Computed values

Within HSE06, cubic V4GeS8 is found to have a theoretical band gap of 0.00 eV. As measured, it has a band gap of 0.35 eV (cubic lacunar spinel, single crystal, 300 K, infrared reflectivity). Within revPBE, tetragonal Ba2YNbO6 (barium yttrium niobium oxide) [No. 123] (P4/mmm-type order, 67% pairs of dissimilar atoms) is found to have a theoretical band gap of 2.14 eV. Experimentally, Ba2YNbO6 (Fm-3m) has a band gap of 3.8 eV (powder, diffuse reflectance). Within HSE06, cubic antiperovskite Ca3SnO is found to have a theoretical band gap of 0.35 eV. Within MS2, trigonal ordered In0.5Al0.5Sb [No. 156] is found to have a theoretical band gap of 0.77 eV. monoclinic AsSb3 [No. 8] (-0.5% (100) biaxial strain) was studied in LDA, where its theoretical band gap equals 0.00 eV. Within PBEsol, monoclinic ordered Mn2Ga0.5Al0.5B2 [No. 12] (+1.5% (010) biaxial strain) is found to have a theoretical band gap of 0.00 eV. hexagonal CaTaTe3 (calcium tantalum telluride) [No. 194] (at the lattice parameters of SrTaTe3) was studied in PBEsol, where its theoretical band gap equals 0.00 eV. Within r2SCAN, rhombohedral Cs4TiGeCl12 [No. 166] is found to have a theoretical band gap of 2.57 eV. orthorhombic ordered In0.75Ga0.25Te0.875S0.125 [No. 38] (+2% [100] uniaxial strain) was studied in PBEsol, where its theoretical band gap equals 0.00 eV. tetragonal Nd2VCrO6 (neodymium vanadium chromium oxide) [No. 123] (at p = 4 GPa) was studied in PBE, where its theoretical band gap equals 0.00 eV. Within rev-vdW-DF2, Li2P3 [C2/m] is found to have a theoretical band gap of 0.80 eV. LiScN2O7 [C2] was studied in PBE, where its theoretical band gap equals 2.06 eV. trigonal ordered Sc0.5Ga0.25Al0.25N [No. 156] (-2% (0001) biaxial strain) was studied in PBEsol, where its theoretical band gap equals 2.95 eV. tetragonal AgScSe2 (silver scandium selenide) [No. 141] (+2% [110] uniaxial strain) was studied in RPBE, where its theoretical band gap equals 0.24 eV. monoclinic Ba2LaNbO6 (barium lanthanum niobium oxide) [No. 12] was studied in GW (G0W0 from PBEsol), where its theoretical band gap equals 4.59 eV. Within HSE06@PBE, monoclinic As2Te3 [No. 12] (-0.8% [100] uniaxial strain) is found to have a theoretical band gap of 0.45 eV. In the lab, unstrained As2Te3 (monoclinic, C2/m) shows a band gap of 1.0 eV (0 K). wurtzite SiGe [P63mc] was studied in GW (G0W0 from LDA), where its theoretical band gap equals 0.81 eV. In experiments on Si0.5Ge0.5 (alloy, amorphous), the optical gap is 1.45 eV (film, hydrogenated a-Si,Ge:H, about 50 at.% Ge, glow discharge, Tauc plot). orthorhombic PdRuSi2 (palladium ruthenium silicide) [No. 26] was studied in PBEsol, where its theoretical band gap equals 0.00 eV. hexagonal ordered Ca0.5Sr0.5PtO3 [No. 187] was studied in r2SCAN, where its theoretical band gap equals 1.91 eV. tetragonal ordered In0.75Al0.25P [No. 115] (at the lattice parameters of Ga3AlP4) was studied in PBE, where its theoretical band gap equals 1.32 eV. In the lab, In0.75Al0.25P (alloy, P63mc) shows a band gap of 2.05 eV (nanostructure, 300 K, cathodoluminescence). tetragonal Cs3NbO8 (cesium niobium oxide) [No. 121] (at the lattice parameters of Rb3NbO8) was studied in r2SCAN, where its theoretical band gap equals 3.41 eV. rock-salt RbCl [Fm-3m] (at 1.5 GPa) was studied in GW (G0W0 from PBE), where its theoretical band gap equals 8.03 eV. In the lab, RbCl (NaCl structure, Fm-3m) at ambient pressure shows a band gap of 8.5 eV. rhombohedral LiAgTa2O6 (lithium silver tantalum oxide) [No. 146] (-3% (0001) biaxial strain) was studied in HSE06@PBE, where its theoretical band gap equals 4.15 eV. Within r2SCAN, Ti3VSi2Ge2 [Pmmm] is found to have a theoretical band gap of 0.00 eV. Within LDA, beta-AlNi is found to have a theoretical band gap of 0.00 eV. Experiment gives AlNi (Pm-3m) a band gap of 0 eV (CsCl structure, metallic, no gap). Si3CO8 [C2/m] (at 8 GPa) was studied in HSE06@PBE, where its theoretical band gap equals 5.15 eV. Within PBEsol, cubic Ag3CdNiSe4 (silver cadmium nickel selenide) [No. 215] (spin-polarized, FM) is found to have a theoretical band gap of 0.00 eV. Sc2YAlO6 [R3] was studied in PBE0, where its theoretical band gap equals 7.04 eV. Within PBE+D3(BJ), IrTe2 [P-3m1] (+2.25% uniaxial strain along [11-20]) is found to have a theoretical band gap of 0.00 eV. Experiment gives unstrained IrTe2 (C2/m) a band gap of 0 eV (a metal, no gap). Within r2SCAN, trigonal EuSnNP [No. 156] is found to have a theoretical band gap of 0.00 eV. monoclinic PtPd2NiGe4 (platinum palladium nickel germanide) [No. 6] (-1.5% (001) biaxial strain) was studied in PBEsol, where its theoretical band gap equals 0.00 eV. Within r2SCAN, cubic YZrPt4 intermetallic [No. 216] (at p = 15 GPa) is found to have a theoretical band gap of 0.00 eV.